Calculations on L12 PdAu3 [Pm-3m] with PBEsol yield a mean atomic volume of 16 Å³/atom. With PBE, we obtain for TiWO5 [I4mm] a mean atomic volume of 18 Å³/atom. With PBEsol, we obtain for 2H-aluminium phosphide (under uniaxial strain of +2% in the [1-100] direction) a mean atomic volume of 21 Å³/atom. Calculations on boron phosphide (BP) [P6_3/mmc] with GFN1-xTB (tight binding) yield a mean atomic volume of 16 Å³/atom. Measurements on BP (F-43m) find a volume of 11.77 Å³/atom (diffraction). Calculations on GaInN2 [Cm] with PET-MAD-S 1.6 (machine-learned potential) yield a mean atomic volume of 13 Å³/atom. With PBE, we obtain for KRbSeBr6 [P4_2/mmc] a mean atomic volume of 35 Å³/atom. With PBE, we obtain for simple cubic Bi [Pm-3m] a mean atomic volume of 35 Å³/atom. Experimentally, Bi (R-3m) has a volume of 35.39 Å³/atom (diffraction). With PBE, we obtain for Li3In [Fm-3m] a mean atomic volume of 18 Å³/atom. Calculations on ordered WS1.75Se0.25 [P3m1] (under biaxial strain of +0.8% in the (0001) plane) with PET-OMat-S+D3(BJ) (machine-learned potential) yield a mean atomic volume of 18 Å³/atom. Calculations on molybdenum sulfide selenide (MoSeS) [P-6m2] (under biaxial strain of -0.75% in the (0001) plane) with GFN1-xTB (tight binding) (remark: doubtful: it relaxed to a cell whose proportions differ from the given one's by over 8%) yield a mean atomic volume of 19 Å³/atom. Calculations on LuCo3B2 [P6/mmm] with MACE-MPA-0 (machine-learned potential) yield a mean atomic volume of 11 Å³/atom. Experiment gives it a volume of 10.77 Å³/atom (diffraction). With PBE, we obtain for Rb2PbCuBr6 [P4/mmm] (at 1.5 GPa) a mean atomic volume of 33 Å³/atom. With PBEsol, we obtain for zinc-blende CdSe [F-43m] a mean atomic volume of 28 Å³/atom. Experiment gives CdSe (P63mc) a volume of 28.05 Å³/atom (diffraction). Calculations on WS3 [Pm-3m] with PBE+D3(BJ) yield a mean atomic volume of 25 Å³/atom. Calculations on galena (lead sulphide) (at 6 GPa) with r2SCAN yield a mean atomic volume of 24 Å³/atom. In the lab, PbS (Fm-3m) at ambient pressure shows a volume of 25.98 Å³/atom (200 K, diffraction). Calculations on perovskite barium tin oxide with PET-OMat-S (machine-learned potential) yield a mean atomic volume of 15 Å³/atom. When it is measured, the volume is 13.87 Å³/atom (diffraction). With MACE-MPA-0 (machine-learned potential), we obtain for PdCuAl4 [P4/mmm] a mean atomic volume of 17 Å³/atom. With PBE+D3(BJ), we obtain for NbSnPtS6 [Cm] (under biaxial strain of -2.4% in the (010) plane) a mean atomic volume of 19 Å³/atom. With EAM (force field), we obtain for TiCoCu2 [P4mm] (at 6 GPa) (remark: doubtful: it relaxed to a cell whose proportions differ from the given one's by over 8%) a mean atomic volume of 13 Å³/atom. With SevenNet-0 (machine-learned potential), we obtain for YTaO4 [Cmc21] (at 10 GPa) a mean atomic volume of 12 Å³/atom. Experimentally, YTaO4 (P2/c) at ambient pressure has a volume of 12.22 Å³/atom (diffraction). Calculations on TiTaAl2 [Pmmm] (at 6 GPa) with SevenNet-0 (machine-learned potential) yield a mean atomic volume of 16 Å³/atom. With LDA, we obtain for zinc silicon nitride (ZnSiN2) [R3m] a mean atomic volume of 10 Å³/atom. With PBEsol, we obtain for SnSi2Ge3 [P3m1] (at 1 GPa) a mean atomic volume of 23 Å³/atom. Calculations on potassium acid sulfate (KHSO4) [P2_1/c] with MACE-MPA-0 (machine-learned potential) yield a mean atomic volume of 16 Å³/atom. Experiment gives KHSO4 (Pbca) a volume of 13.96 Å³/atom (294 K, diffraction).